Computed values

PBE gives Fe2Co2PtNi (#99) (under biaxial strain of +3.6% in the (001) plane) an average DOS within approximately ±0.2 eV of the Fermi level of 0.764 states/eV per atom, a degree of spin polarisation around E_F of -59.97 %, a largest atomic spin magnetic moment of 2.806 μB and an avg. in-plane stress (+ = tension) of 5.487 GPa.
RPBE gives TiCo2Al (#123) (uniaxially strained by -4.5% along [001], zero transverse strain) an average DOS within approximately ±0.2 eV of the Fermi level of 0.440 states/eV per atom, an average electron speed at the Fermi level of 3.245 10⁵ m/s, a degree of spin polarisation around E_F of 41.86 % and a largest atomic spin magnetic moment of 0.533 μB. Experimentally, unstrained TiCo2Al (Fm-3m) has an ordered moment of 0.35 μB (for Co).
PBE+D3(BJ) predicts that LuIn2Ga (#123) ([100] axis strained uniaxially by +1.6%) has an average DOS within approximately ±0.2 eV of the Fermi level of 0.398 states/eV per atom, an average electron speed at the Fermi level of 7.439 10⁵ m/s and a uniaxial stress σ (positive in tension) of 1.388 GPa.
PBEsol+D3(BJ) gives AuCuSb (#25) (under biaxial strain of -0.5% in the (001) plane) an average DOS within approximately ±0.2 eV of the Fermi level of 0.365 states/eV per atom.
PW91 gives a sheet of NbMoS4 (+1% uniaxial strain in its plane, at right angles to a shortest lattice vector) an average DOS within approximately ±0.2 eV of the Fermi level of 0.489 states/eV per atom, an E_strained − E_unstrained of 0.899 meV per atom and a 2D uniaxial stress σ (positive in tension) of 1.046 N/m.
PBEsol gives LiNi3Cu3Sn (#38) (under biaxial strain of -0.8% in the (100) plane) an average DOS within approximately ±0.2 eV of the Fermi level of 0.478 states/eV per atom, an E_strained − E_unstrained of 1.397 meV per atom and an avg. in-plane stress (+ = tension) of -2.313 GPa.
PBE predicts that Cu2MnGaSe4 (#82) (under biaxial strain of +0.8% in the (001) plane) has an average DOS within approximately ±0.2 eV of the Fermi level of 0.350 states/eV per atom, a degree of spin polarisation around E_F of 99.16 %, a largest atomic spin magnetic moment of 3.938 μB, an E_strained − E_unstrained of 0.513 meV per atom and an avg. in-plane stress (+ = tension) of 0.446 GPa.
LDA gives 1T-titanium diselenide (+3% (0001) biaxial strain, out-of-plane dimension fixed) an average DOS within approximately ±0.2 eV of the Fermi level of 0.318 states/eV per atom, an average electron speed at the Fermi level of 3.572 10⁵ m/s, an E_strained − E_unstrained of 17.14 meV per atom and an avg. in-plane stress (+ = tension) of 4.381 GPa.